## orthorhombic Ca<sub>3</sub>GaAs<sub>3</sub> (space group Cmce)
DFT-HSE06 results
calculated E<sub>g</sub> (direct): 1.04 eV

## Fe2O3 (space group Cmc21), transition: Néel
r²SCAN+U linear response results
θ<sub>CW</sub> (linear response): -1485 K
observed: Fe2O3 (hematite, R-3c): Curie-Weiss temperature -2000 K

## monoclinic RbFe(SO<sub>4</sub>)<sub>2</sub> (space group C2/m)
DFT-r2SCAN results
maximum on-site magnetic moment: 3.97 μB
saturation magnetization: 0.00 T
ferromagnetic stabilization energy relative to the lowest competing magnetic order: -14 meV per magnetic atom

## rhombohedral RbPdF<sub>3</sub> (space group R-3m)
DFT-HSE06 results
V/N: 17.3 A^3/atom

## trigonal LiBe<sub>4</sub>B<sub>3</sub>N<sub>6</sub> (space group P-3m1)
DFT-HSE06 results
calculated E<sub>gap</sub>: 2.81 eV

## rhombohedral Ni<sub>6</sub>Fe<sub>3</sub>Se<sub>4</sub>S<sub>4</sub> (space group R3m)
DFT-PBE results
maximum on-site magnetic moment: 1.83 μB
saturation magnetization: 0.18 T

## Gd2CBr2 (space group P-3m1)
r²SCAN+rVV10 results
V/N: 24.4 A^3/atom

## tetragonal Ti₂TcGa (space group P4/mmm)
DFT-r2SCAN results
V/N: 15.2 A^3/atom

## orthorhombic K<sub>2</sub>ZnPo<sub>2</sub> (space group Ibam)
r²SCAN+rVV10 results
ρ: 5.02 g/cm^3
energy relative to the most stable decomposition products: -54 meV per atom
cohesive energy: 2.53 eV per atom

## CaCu2S2 (space group I41/amd), temperature: 300
PET-OMat, anharmonic (SCPH), at 300 K, on a structure that the potential relaxed and DFT didn't results
SCPH atomic volume at room temperature using a machine learning interatomic potential: 20.05 A^3/atom

## tetragonal RbGaF<sub>4</sub> (space group P4/mbm)
HSEsol results
calculated E<sub>gap</sub>: 8.01 eV

## tetragonal CuCr<sub>2</sub>TeSe<sub>2</sub>Cl (space group P4<sub>1</sub>)
DFT-r2SCAN results
V/N: 21.5 A^3/atom

## orthorhombic YRe<sub>2</sub>B<sub>2</sub> (space group Fddd), spin-restricted
DFT-r2SCAN results
ρ: 10.78 g/cm^3
cohesive energy: 6.64 eV per atom
density of states at the Fermi level: 0.46 per eV per atom

## rhombohedral Ni<sub>2</sub>Ta<sub>7</sub>C<sub>4</sub>S<sub>6</sub> (space group R-3m)
r²SCAN+rVV10 results
E<sub>form</sub>: -0.89 eV per atom

## orthorhombic RbAlH<sub>2</sub> (space group Cmcm)
DFT-r2SCAN results
ρ: 2.23 g/cm^3
energy relative to the most stable decomposition products: -2 meV per atom
cohesive energy: 2.50 eV per atom

## TlGaSe2 (space group I4/mcm)
DFT-r2SCAN results
V/N: 26.7 A^3/atom
observed: volume 26.01 Å³/atom (diffraction)